LaAu2In4 (Pnma): theory against experiment

Volume: calculated: BEEF-vdW 24.91 Å³/atom; r2SCAN meta-GGA 23.46 Å³/atom | expt.: 22.74 Å³/atom (293 K, diffraction)
Band gap: calculated: r2SCAN meta-GGA 0.00 eV; BEEF-vdW 0.00 eV | expt.: 0 eV (a metal, no gap)